Calculations on WCr2P3 (P-6m2) with PBEsol yield a lattice constant a of 3.114 Å and a lattice constant c of 9.090 Å. Calculations on a sheet of In3GaTe4 (Pm) (2 layers) with r2SCAN+rVV10 (remark: doubtful) yield an ionization energy of 5.34 eV. Calculations on zinc-blende carborundum with r2SCAN yield a lattice constant a of 4.354 Å. As measured, SiC (F-43m) has a = 4.4 Å (3C zincblende, 300 K). With HSEsol, we obtain for the (11-20) surface of AgCuCl2 (P3m1) (film thickness 5.9 Å) an ionization energy of 6.87 eV. With rev-vdW-DF2, we obtain for the (001) surface of IrSn4 (Ccce) (film thickness 12.6 Å) (remark: doubtful: it includes the strain energy of another functional's geometry) a surface energy of 0.99 J/m². Calculations on MoSSe (Cm) with LDA yield a calculated band gap of 0.76 eV. As measured, MoSSe (P3m1) has an optical gap of 1.68 eV (film, 1 layer, photoluminescence). With r2SCAN, we obtain for the Ga_Si defect (site 6 of 6) in GeSi3 (Pmm2) (11.1% Ga doping) a calculated gap between filled and empty levels of 0.000 eV. Calculations on CsKAg2TiTe4 (Pma2) with PBEsol yield an energy of mixing from Cs2Ag2TiTe4 and K2Ag2TiTe4 in the P42/mcm structure of 3.669 meV/atom. Calculations on NiAs2 (nickel diarsenide) (C2/c) with PBEsol yield a volume of 17.1 Å³ per atom. Experimentally, NiAs2 (Pnnm) has a volume of 16.29 Å³/atom (diffraction). Calculations on the (311) surface of face-centered cubic elemental magnesium (film thickness 6.8 Å) with r2SCAN+D4 yield a density of states within about 0.2 eV of the Fermi level of 0.490 states/eV per atom. With PBEsol, we obtain for Ta2VC3 (Immm) a bulk modulus of 331 GPa. With PBEsol, we obtain for the V_Mg^{0} defect (site 1 of 2) in Mg3Zn2O5 (R-3m) (vs. pure elements, 40 atoms/cell) a formation energy of 7.59 eV. Calculations on the Ga_Si defect in TiSiO4 (titanium orthosilicate) (P321) (1 out of 6) with MACE-MPA-0 (machine-learned potential) yield a substitution energy of 4.40 eV. Calculations on the (10-11) surface of Li2SnN2 (P-3m1) (5.1 Å film) with PBE yield a calculated band gap of 1.12 eV. Calculations on NbMoN2 (P3m1) with PBE yield a lattice constant a of 2.901 Å and a lattice constant c of 11.53 Å. With PBE+U, we obtain for a neutral Cr-on-Mg antisite in MgCr2O4 (I41/amd) (28-atom cell) a net spin moment of the cell of 4 μB and a largest spin moment on one atom of 3.691 μB.